First-principles data

## YbBaPBr in #160, (11-20) surface plane, film 8.9 angstroms in thickness
HSEsol results
remark: 4f levels left out
ionization potential: 3.85 eV

## ZnHgCdTe3 in #44
DFT-PBE results
remark: doubtful: the gap is so narrow that the bands may be inverted
hole mass (harmonic mean over directions): 0.061 m_e

## Ti2HfN3 in #10, substitutional C impurity at the N site (site 4 of 4), site fraction 1/12
DFT-PBE results
density of states within about 0.4 eV of the Fermi level: 0.397 states/eV per atom

## Hf2ZrTa3N6 in P3m1
DFT-r2SCAN results
lattice constant a: 3.040 Å
lattice constant c: 16.67 Å

## Ga3PtY in #119, neutral Pt-on-Ga antisite defect (5-fold site), supercell size: 25 atoms
DFT-r2SCAN results
mean outward shift of the defect site's first shell of neighbours: 0.017 Å
largest shift of a host atom: 0.289 Å

## AlFe6AsN2 in #121, (100) surface plane, film 7.8 angstroms in thickness
PET-OMat-S (machine-learned potential) results
surface energy: 1.61 J/m²

## ordered Hf0.25Ti0.75S2 in #164
PBE+D3(BJ) results
density: 4.249 g/cm³
mean distance to the nearest neighbour: 2.430 Å
lattice constant a: 6.852 Å
lattice constant c: 5.561 Å
mean distance from Hf to its 6 nearest neighbours: 2.501 Å
mean distance from Ti to its 6 nearest neighbours: 2.424 Å

## SnSi5C6 in #156, neutral interstitial C, relative to the pure elements, supercell of 36 atoms
DFT (LDA) results
remark: doubtful: it includes the strain energy of another functional's geometry
formation energy: 5.08 eV

## Ga3AsP2 in #36, (100) surface plane, film 11.6 angstroms in thickness
vdW-DF-cx results
electron affinity: 3.76 eV

## HfSrP2 in #166, substitutional Eu impurity at the Sr site, site fraction 1/7
DFT-PBEsol results
lattice constant a: 3.848 Å
lattice constant c: 20.25 Å
mean distance from the doped site to its 6 nearest neighbours: 2.914 Å
change in volume per atom: -1.047 %

## Ti2CN in #166, (11-20) surface plane, film 4.5 angstroms in thickness
DFT-r2SCAN results
mean distance to the nearest neighbour: 2.081 Å
distance between the film's outermost nuclei: 3.142 Å
shortest distance between two atoms: 2.041 Å

## Zr5AlSn3 in P63/mcm
DFT-r2SCAN results
lattice constant a: 8.709 Å
lattice constant c: 5.902 Å
density: 7.190 g/cm³
mean distance to the nearest neighbour: 2.880 Å
mean distance from Al to its 8 nearest neighbours: 2.813 Å
expt.: a = 8.655, c = 5.871 Å (diffraction)